Calculated properties

Within rev-vdW-DF2, BSe (P-3m1) is found to have a computed lowest direct bandgap of 2.965 eV.
Within r2SCANh, Sn2Ge7Si3 (P3m1) (remark: doubtful) is found to have a computed lowest direct bandgap of 0.207 eV.
AgBa2P (R-3m) was studied in r²SCAN, where its computed lowest direct bandgap equals 1.001 eV.
InScN2 (Pmmn) (-3% uniaxial deformation along [001], cell otherwise fixed) was studied in r²SCAN, where its computed lowest direct bandgap equals 2.664 eV.
Li2CaMgBr4Cl2 (P1) (+2% uniaxial strain along [010], other dimensions held) was studied in HSE06, where its computed lowest direct bandgap equals 5.743 eV.
In4P3Sb (P-43m) was studied in HSE06, where its computed lowest direct bandgap equals 0.683 eV.
PtSe2 (R-3m) (at 0.5 GPa) was studied in v2-sregTM, where its computed lowest direct bandgap equals 0.791 eV.
Within LDA, Pb2SnI6 (C2/m) is found to have a computed lowest direct bandgap of 1.850 eV.
WZnSrBaO6 (F-43m) was studied in LDA+U, where its computed lowest direct bandgap equals 3.174 eV. As measured, WZnSrBaO6 (Fm-3m) has a band gap of 3.5 eV (powder, 295 K, diffuse reflectance).
Within HSE06, NaCsSe (P-6m2) is found to have a computed lowest direct bandgap of 2.556 eV, a hole eff. mass (directional harmonic avg.) of 0.811 m₀, a GH of 8.93 GPa, a Hill Young's modulus EH of 22.80 GPa, a stiffness matrix element C11 of 38.29 GPa and a stiffness matrix element C12 of 18.70 GPa.
B5As2P3 (R3m) was studied in HSE06, where its computed lowest direct bandgap equals 3.481 eV.
AlVO4 (P2/c) (at 3 GPa) was studied in LAK, where its computed lowest direct bandgap equals 1.937 eV.